Simulation summary

compound, space group, case, theory, result, lab value
BiLu2O2, I4/mmm, pressure: 16 GPa, DFT (r2SCAN), unit-cell parameter a 3.652 Å; unit-cell parameter c 12.38 Å; ρ 11.89 g/cm3; mean distance to the closest neighbouring atom 2.358 Å; shortest O–neighbor distance in the first coordination shell 2.132 Å; maximum distance from O to its first-shell neighbors 2.132 Å, BiLu2O2 (I4/mmm) at ambient pressure: a = 3.808 Å (powder)
Sc4Se3Te3, R-3m, "+1.5% biaxial strain in the (0001) plane, other dimensions held", SevenNet-0+D3(BJ) (machine-learned potential), total energy per atom referenced to zero strain 2.979 meV/atom; direction-averaged in-plane stress σip (positive for tension) 1.224 GPa, -